KIn(SeO3)2 (Pnma): calculated and measured properties

### Volume
| source | value | notes |
|---|---|---|
| DFT (r2SCAN) | 15.54 Å³/atom | calculated |
| lab | 15.22 Å³/atom | 200 K, diffraction |